Calculated properties

HSE12 predicts that Ni2MnFe (#47) has a density of states within about 0.4 eV of the Fermi energy of 0.258 states/eV per atom, a spin polarization around the Fermi energy of -27.05 % and a highest spin moment of any atom of 3.933 μB.
r2SCAN predicts that La4PdPt3Si4 (C2) (+2% biaxial strain in the (001) plane) has a density of states within about 0.4 eV of the Fermi energy of 0.599 states/eV per atom, a strain-induced change in total energy of 8.843 meV/atom and a mean in-plane stress (negative in compression) of 3.155 GPa.
HSE06 gives SrLi2Cu (#63) (remark: doubtful) a density of states within about 0.2 eV of the Fermi energy of 0.462 states/eV per atom.
LDA gives CClF3 (Cmc21) (at 3 GPa) (remark: doubtful) an effective mass of electrons of 2.91 m0.
HSE06 predicts that SrAg2GeS2Se2 (#5) has a volume of 24 Å³/atom.
r2SCAN predicts that SnTaO3 (#5) (+0.8% (100) biaxial strain) has a lattice parameter a of 5.294 angstrom, a unit-cell parameter b of 9.259 angstrom, a unit-cell edge length c of 7.111 angstrom, a mass density of 6.824 g/cm^3, a mean nearest-neighbour distance of 2.037 angstrom and a d_min(Ta–first shell) of 1.933 angstrom.
SevenNet-l3i5 (machine-learned potential) gives Na2BaMnP2O8 (P-3m1) a volume of 13 Å³/atom.
r2SCAN gives MgHgPt3Si (#160) a heat of formation of -0.6 eV per atom.
PET-OMat-S (machine-learned potential) gives CsIn4I5 (R-3m) a lowest ω_opt(Γ) (< 0 if imaginary) of 20.56 cm⁻¹.
HSE06 predicts that Cs2Ba2PAs (P4mm) has an absorption edge at α = 10 μm⁻¹ of 2.495 eV, a spectral reflectance at 589 nm of 26.84 %, a refractive index at 589 nm of 3.147, an Im(ñ) at 589 nm of 0.088, a refractive index at 193 nm of 1.164 and an Im(ñ) at 193 nm of 1.182.
TM predicts that Na2MnTeO6 (#146) (antiferromagnetic order between adjacent (0001) planes) has a net magnetic moment μ of 0.0 μ_B/atom.
PET-OMAD-S (machine-learned potential) predicts that Nb3Mo3SiGe (#146) has an elastic tensor component C44 of 106.5 GPa, a ν_VRH of 0.289, a vL (polycrystal) of 6.042 km s⁻¹, a vt (polycrystal) of 3.291 km s⁻¹ and a θD from the mean sound velocity of 438.8 K.
TASK gives InGaTeS (#8) (Cm atomic arrangement with 50% mixed pairs) (remark: doubtful) an orientationally averaged effective hole mass (harmonic average) of 0.345 m0.
r2SCAN predicts that ZnIn2GeO6 (#123) has a density of states within about 0.2 eV of the Fermi energy of 0.133 states/eV per atom.
LDA predicts that Fe3Pt2 (P-3m1) has a computed band gap of 0.0 eV.
PET-OMat-S (machine-learned potential) gives CdTiPt6 (#123) an elastic tensor component C44 of 91.48 GPa, a ν_VRH of 0.332, a vL (polycrystal) of 4.167 km s⁻¹, a vt (polycrystal) of 2.092 km s⁻¹ and a θD from the mean sound velocity of 278.1 K.
r2SCAN+D3(BJ) predicts that W2ReSSe5 (#8) (-3% (001) biaxial strain) has a lattice parameter a of 5.507 angstrom, a unit-cell parameter b of 9.475 angstrom, a unit-cell edge length c of 6.851 angstrom, a mass density of 9.435 g/cm^3, a mean nearest-neighbour distance of 2.450 angstrom and a d_min(Re–first shell) of 2.359 angstrom.
LDA gives AuSi4Sb2 (C2/m) a density of states within about 0.2 eV of the Fermi energy of 0.342 states/eV per atom.
vdW-DF-cx predicts that TaS2 (R-3m) (at 2 GPa) has a volume of 18 Å³/atom. Experimentally, TaS2 (Fmm2) at ambient pressure has a volume of 35.06 Å³/atom (diffraction).
r2SCAN+D3(BJ) predicts that In5GaSe6 (#8) (+2% (001) biaxial strain) has a strain-induced change in total energy of 6.023 meV/atom and a mean in-plane stress (negative in compression) of 1.655 GPa.
MACE-MPA-0 (machine-learned potential) predicts that Cs3K3P2 (R-3m) has a volume of 52 Å³/atom.
PBEsol gives YScCO (P63mc) (remark: doubtful) a mean clamped-ion dielectric constant of 8.934 and an isotropically averaged refractive index n(λ → ∞) of 2.989.
r2SCAN gives Sc5Ir6Al (#71) a density of states within about 0.4 eV of the Fermi energy of 0.216 states/eV per atom, a Hill shear modulus of 93.20 GPa, a Young's modulus E in the Hill approximation of 240.3 GPa, a ν_VRH of 0.289, a vL (polycrystal) of 5.088 km s⁻¹ and a vt (polycrystal) of 2.770 km s⁻¹.
SevenNet-l3i5 (machine-learned potential) gives UWN4 (#123) (+1.5% (001) biaxial strain) (remark: without LO-TO splitting) a highest phonon wavenumber at q = 0 (without LO–TO splitting) of 649 cm⁻¹.
r2SCAN gives PbSi6CGe6 (Cm) a heat of formation of 0.2 eV per atom.
PBEsol gives HfFe4Cu (#216) (remark: without LO-TO splitting) a highest phonon wavenumber at q = 0 (without LO–TO splitting) of 366 cm⁻¹.
PBEsol gives W2MnPd9 (#123) a bulk modulus of 215 GPa.
rVV10 gives Al2Se5 (#12) an orientationally averaged effective hole mass (harmonic average) of 0.816 m0.
PET-OMAD-S (machine-learned potential) predicts that RbBeSb (#194) (remark: without LO-TO splitting) has a highest phonon wavenumber at q = 0 (without LO–TO splitting) of 483 cm⁻¹.
PBEsol gives Cd2SbPO6 (#63) (same cell size and shape as Mg2SbPO6) an effective mass of electrons of 0.68 m0.
LDA predicts that TlCoF6 (#148) (remark: doubtful: it includes the strain energy of another functional's geometry) has a heat of formation of -1.9 eV per atom.
r2SCAN+rVV10 predicts that AgPbSBr (P4/nmm) has a volume of 35 Å³/atom.